First-principles data

When Cd₂SnGeS₆ (space group R3, no. 146) is calculated with r²SCAN+D3(BJ), the cell volume per atom is 21.0 Å^3/atom.
When CuBiSb (space group I4mm, no. 107) is calculated with r²SCAN+D3(BJ), the cell volume per atom is 23.5 Å^3/atom.
In the lab, C7H5NO5 (P-1) shows a volume of 10.21 Å³/atom (298 K, diffraction). When C₇H₅NO₅ (space group P1̄, no. 2) is calculated with r²SCAN+rVV10, the cell volume per atom is 9.4 Å^3/atom.
When Mn₂Ag₂AsS₆ (space group C2/m, no. 12) (spins alternating (100) planes) is calculated with GGA-PBEsol, the cell volume per atom is 19.3 Å^3/atom.